Calculated properties

- Rb5Mn6F17 in Immm: r2SCAN+U largest atomic moment 4.23 μB
- tetragonal MnFeSb in P4/nmm: r2SCAN+rVV10 energy of formation 0.0 eV per atom
- rhombohedral lanthanum sesquioxide in R-3m: r2SCAN volume 19 Å³ per atom [experiment: La2O3 (Ia-3): volume 18.62 Å³/atom (diffraction)]
- monoclinic Ca2MnSbO6 in P2_1/m: r2SCAN+U energy of formation -2.5 eV per atom
- tetragonal copper(II) metavanadate in I4_122: r2SCAN energy above competing phases 87 meV/atom
- orthorhombic Zn2MnO4 in Imma: PBE shear modulus 62 GPa, Young's modulus 163 GPa
- orthorhombic TiPt2 in Immm: r2SCAN shear modulus 82 GPa, Young's modulus 220 GPa
- tetragonal NaCaY2F9 in I4/mmm: r2SCAN0 volume 13 Å³ per atom
- hexagonal Zr5Pt3C in P6_3/mcm: r2SCAN density 10.93 g/cm³, cohesive energy 6.91 eV/atom, states at Fermi level 0.85 per eV per atom
- trigonal KRhSn2S6 in P-31m: r2SCAN net moment 0.0 μB per atom
- triclinic MnV3(OH)12 in P1: r2SCAN+U+rVV10 largest atomic moment 3.46 μB, magnetisation 0.56 T, lead of parallel spins over the best other order 2 meV per magnetic atom
- hexagonal BaCo5Ga6 in P6/mmm, double counting: fixed, kelvin: 600: PBEsol+DMFT at 600 K with a fixed double counting magnetic ions' share of the states at the poorer edge of the gap by DMFT, taken as 0 if there is no gap or a wide band sets it 0.0 %
- monoclinic MnFeO(PO4) in C2/c: r2SCAN density 4.06 g/cm³, energy above competing phases 23 meV/atom, cohesive energy 5.30 eV/atom, states at Fermi level 0.08 per eV per atom
- HoCo2B2 in I4/mmm: PBE energy of formation -0.6 eV per atom
- orthorhombic La2Rh3Ge5 in Ibam: r2SCAN (remark: the magnetic order is undecided) largest atomic moment 0.17 μB, magnetisation 0.00 T, size of the spin polarisation at Fermi level 0.0 %, lead of parallel spins over the best other order -2 meV per magnetic atom
- K3Ag3F13 in P-1: r2SCAN theoretical band gap 0.9 eV
- monoclinic Cs2LiNiF6 in C2/m: r2SCAN+U volume 17 Å³ per atom
- trigonal cadmium(II) telluride in P-3m1: HSE06 theoretical least direct gap 1.59 eV [experiment: CdTe (cubic, F-43m): band gap 1.44 eV (direct)]
- hexagonal Mn3Se2S in P-62m: HSE06 theoretical least direct gap 2.72 eV
- kesterite copper zinc silicon selenide: PBE volume 22 Å³ per atom
- triclinic IrCl2F4 in P-1: HSE06 largest atomic moment 1.18 μB, magnetisation 0.00 T, lead of parallel spins over the best other order -5 meV per magnetic atom
- rhombohedral LiGeP in R-3m: rev-vdW-DF2 volume 17 Å³ per atom
- monoclinic VReAs2 in P2_1/m: r2SCAN net moment 0.0 μB per atom
- orthorhombic CrVO3 in Ibca: r2SCAN+U (remark: the magnetic order is undecided) net moment 0.6 μB per atom
- monoclinic KCu3S2 in C2/m: r2SCAN+rVV10 energy of formation -0.6 eV per atom
- monoclinic BeMnCrO4 in P2_1/c: r2SCAN+U energy of formation -2.4 eV per atom
- half-Heusler LiAlSi: PBE shear modulus 55 GPa, Young's modulus 128 GPa
- monoclinic sodium metathioantimonite in P2_1/c: PBE net moment 0.0 μB per atom
- orthorhombic Gd2PtGe in Amm2: r2SCAN largest atomic moment 7.08 μB, magnetisation 0.00 T, size of the spin polarisation at Fermi level 10 %, lead of parallel spins over the best other order -7 meV per magnetic atom
- CsP3O8 in P1: r2SCAN energy of formation -2.3 eV per atom
- monoclinic aluminium orthophosphate in Cc: r2SCAN0 net moment 0.0 μB per atom
- rhombohedral NaSc(CO3)2 in R-3: r2SCAN bulk modulus 62 GPa